Compound  Space group  lab value  Theory  Remark  Result
hexagonal MgAl3C3  P63/mmc  -  r²SCAN  -  maximum local magnetic moment 0.17 μB; saturation magnetisation μ_0M_s 0.09 T; abs((N_↑ − N_↓)/(N_↑ + N_↓)) at EF 25 %; lowest energy among non-FM spin configurations, referenced to FM 6 meV per magnetic atom
rhombohedral Ba3Gd2Lu2O9  R3  -  r²SCAN  -  maximum local magnetic moment 6.83 μB; saturation magnetisation μ_0M_s 0.00 T; lowest energy among non-FM spin configurations, referenced to FM -4 meV per magnetic atom
Zr3Mn3SiAs2  P-62m  -  r²SCAN  the magnetic order is undecided  maximum local magnetic moment 3.31 μB; saturation magnetisation μ_0M_s 0.66 T; abs((N_↑ − N_↓)/(N_↑ + N_↓)) at EF 17 %; lowest energy among non-FM spin configurations, referenced to FM 3.2 meV per magnetic atom
rhombohedral Gd3O4Br  R-3m  -  BEEF-vdW  the magnetic order is undecided  maximum local magnetic moment 6.76 μB; saturation magnetisation μ_0M_s 0.57 T; lowest energy among non-FM spin configurations, referenced to FM -4 meV per magnetic atom
YNpO4  R-3m  -  r²SCAN  -  maximum local magnetic moment 1.77 μB; saturation magnetisation μ_0M_s 0.00 T; lowest energy among non-FM spin configurations, referenced to FM -32 meV per magnetic atom
tetragonal BaScGe  P4/nmm  -  GGA-PBE  -  maximum local magnetic moment 0.21 μB; saturation magnetisation μ_0M_s 0.07 T; abs((N_↑ − N_↓)/(N_↑ + N_↓)) at EF 4 %; lowest energy among non-FM spin configurations, referenced to FM 9 meV per magnetic atom
CaNi2Ga  Fm-3m  -  r²SCAN  -  maximum local magnetic moment 0.46 μB; saturation magnetisation μ_0M_s 0.16 T; abs((N_↑ − N_↓)/(N_↑ + N_↓)) at EF 34 %; lowest energy among non-FM spin configurations, referenced to FM 3 meV per magnetic atom
Gd5Ni2  C2/c  -  r²SCAN  -  maximum local magnetic moment 7.25 μB; saturation magnetisation μ_0M_s 2.49 T; abs((N_↑ − N_↓)/(N_↑ + N_↓)) at EF 13 %; lowest energy among non-FM spin configurations, referenced to FM 6 meV per magnetic atom
hexagonal GdPd2Al3  P6/mmm  -  r²SCAN  the magnetic order is undecided  maximum local magnetic moment 7.11 μB; saturation magnetisation μ_0M_s 0.00 T; abs((N_↑ − N_↓)/(N_↑ + N_↓)) at EF 0.0 %; lowest energy among non-FM spin configurations, referenced to FM -4 meV per magnetic atom
hexagonal V2CrB6  P6/mmm  -  r²SCAN  the magnetic order is undecided  maximum local magnetic moment 1.80 μB; saturation magnetisation μ_0M_s 0.25 T; abs((N_↑ − N_↓)/(N_↑ + N_↓)) at EF 11 %; lowest energy among non-FM spin configurations, referenced to FM 3 meV per magnetic atom
rhombohedral Ca3Ni8Ag  R-3m  -  r²SCAN  the magnetic order is undecided  maximum local magnetic moment 0.53 μB; saturation magnetisation μ_0M_s 0.19 T; abs((N_↑ − N_↓)/(N_↑ + N_↓)) at EF 47 %; lowest energy among non-FM spin configurations, referenced to FM 1 meV per magnetic atom
orthorhombic V3GaN  Cmcm  -  r²SCAN  the magnetic order is undecided  maximum local magnetic moment 0.51 μB; saturation magnetisation μ_0M_s 0.00 T; abs((N_↑ − N_↓)/(N_↑ + N_↓)) at EF 0.0 %; lowest energy among non-FM spin configurations, referenced to FM -4 meV per magnetic atom
YbPdBi  F-43m  -  r2SCAN+rVV10  the magnetic order is undecided  maximum local magnetic moment 0.43 μB; saturation magnetisation μ_0M_s 0.07 T; abs((N_↑ − N_↓)/(N_↑ + N_↓)) at EF 81 %; lowest energy among non-FM spin configurations, referenced to FM 1 meV per magnetic atom
tetragonal LaAl2 (lanthanum dialuminide)  P4/nmm  -  r²SCAN  -  maximum local magnetic moment 0.25 μB; saturation magnetisation μ_0M_s 0.12 T; abs((N_↑ − N_↓)/(N_↑ + N_↓)) at EF 17 %; lowest energy among non-FM spin configurations, referenced to FM 12 meV per magnetic atom
cubic Laves phase CaNi2  -  -  r²SCAN  -  maximum local magnetic moment 0.25 μB; saturation magnetisation μ_0M_s 0.10 T; abs((N_↑ − N_↓)/(N_↑ + N_↓)) at EF 16 %; lowest energy among non-FM spin configurations, referenced to FM 3 meV per magnetic atom
tetragonal BaYPb  P4/nmm  -  GGA-PBE  -  maximum local magnetic moment 0.34 μB; saturation magnetisation μ_0M_s 0.00 T; abs((N_↑ − N_↓)/(N_↑ + N_↓)) at EF 0.0 %; lowest energy among non-FM spin configurations, referenced to FM -4 meV per magnetic atom
monoclinic Ca2GdNbO6  P21  -  r²SCAN  -  maximum local magnetic moment 6.86 μB; saturation magnetisation μ_0M_s 0.00 T; lowest energy among non-FM spin configurations, referenced to FM -1 meV per magnetic atom
cubic LiBa2MoO6  Fm-3m  -  r2SCAN+U  -  maximum local magnetic moment 0.18 μB; saturation magnetisation μ_0M_s 0.09 T; abs((N_↑ − N_↓)/(N_↑ + N_↓)) at EF 100 %; lowest energy among non-FM spin configurations, referenced to FM 11 meV per magnetic atom
BaCu  Cmcm  -  r²SCAN  -  maximum local magnetic moment 0.02 μB; saturation magnetisation μ_0M_s 0.02 T; abs((N_↑ − N_↓)/(N_↑ + N_↓)) at EF 0.0 %
tetragonal HfCoGa5  P4/nmm  -  r²SCAN  -  maximum local magnetic moment 1.01 μB; saturation magnetisation μ_0M_s 0.08 T; abs((N_↑ − N_↓)/(N_↑ + N_↓)) at EF 5 %; lowest energy among non-FM spin configurations, referenced to FM 15 meV per magnetic atom
Sr2NiMnO6  P-3m1  -  r2SCAN+U  -  maximum local magnetic moment 2.56 μB; saturation magnetisation μ_0M_s 0.00 T; lowest energy among non-FM spin configurations, referenced to FM -2 meV per magnetic atom
monoclinic CrOF  P21/m  -  r2SCAN+U+rVV10  -  maximum local magnetic moment 2.42 μB; saturation magnetisation μ_0M_s 1.03 T; lowest energy among non-FM spin configurations, referenced to FM 1 meV per magnetic atom
cubic HfFeSb  F-43m  -  GGA-PBE  -  maximum local magnetic moment 1.10 μB; saturation magnetisation μ_0M_s 0.20 T; abs((N_↑ − N_↓)/(N_↑ + N_↓)) at EF 98 %; lowest energy among non-FM spin configurations, referenced to FM 34 meV per magnetic atom
monoclinic Ra3ScRhO6  C2/m  -  r²SCAN  -  maximum local magnetic moment 0.98 μB; saturation magnetisation μ_0M_s 0.00 T; lowest energy among non-FM spin configurations, referenced to FM -12.5 meV per magnetic atom
BaMo4As2  Cmmm  -  r²SCAN  the magnetic order is undecided  maximum local magnetic moment 0.14 μB; saturation magnetisation μ_0M_s 0.02 T; abs((N_↑ − N_↓)/(N_↑ + N_↓)) at EF 1 %; lowest energy among non-FM spin configurations, referenced to FM 2 meV per magnetic atom
full-Heusler Co2TaSn  -  -  GGA-PBEsol  -  maximum local magnetic moment 0.69 μB; saturation magnetisation μ_0M_s 0.00 T; abs((N_↑ − N_↓)/(N_↑ + N_↓)) at EF 0.0 %; lowest energy among non-FM spin configurations, referenced to FM -7 meV per magnetic atom
tetragonal BaSc6Sb4  I4/mmm  -  GGA-PBE  -  maximum local magnetic moment 0.39 μB; saturation magnetisation μ_0M_s 0.00 T; abs((N_↑ − N_↓)/(N_↑ + N_↓)) at EF 0.0 %; lowest energy among non-FM spin configurations, referenced to FM -1.6 meV per magnetic atom
tetragonal SrLaAl6  P4/nmm  -  r²SCAN  the magnetic order is undecided  maximum local magnetic moment 0.20 μB; saturation magnetisation μ_0M_s 0.00 T; abs((N_↑ − N_↓)/(N_↑ + N_↓)) at EF 0.0 %; lowest energy among non-FM spin configurations, referenced to FM -2 meV per magnetic atom
Ba2NiNbO6  Fm-3m  -  r²SCAN  -  maximum local magnetic moment 1.10 μB; saturation magnetisation μ_0M_s 0.09 T; abs((N_↑ − N_↓)/(N_↑ + N_↓)) at EF 100 %; lowest energy among non-FM spin configurations, referenced to FM 6 meV per magnetic atom
rhombohedral BaFeO3  R3m  BaFeO3 (cubic perovskite, Pm-3m): saturation moment per atom = 0.7 μB (powder, in a saturating field, magnetisation)  r2SCAN+U  -  maximum local magnetic moment 3.77 μB; saturation magnetisation μ_0M_s 0.00 T; lowest energy among non-FM spin configurations, referenced to FM -63.2 meV per magnetic atom
monoclinic U2SiAs  C2/m  -  r²SCAN  -  maximum local magnetic moment 2.36 μB; saturation magnetisation μ_0M_s 0.00 T; abs((N_↑ − N_↓)/(N_↑ + N_↓)) at EF 0.0 %; lowest energy among non-FM spin configurations, referenced to FM -31 meV per magnetic atom
tetragonal Mn4Al5Bi  P4/nmm  -  r²SCAN  -  maximum local magnetic moment 3.18 μB; saturation magnetisation μ_0M_s 0.00 T; abs((N_↑ − N_↓)/(N_↑ + N_↓)) at EF 0.0 %; lowest energy among non-FM spin configurations, referenced to FM -34.8 meV per magnetic atom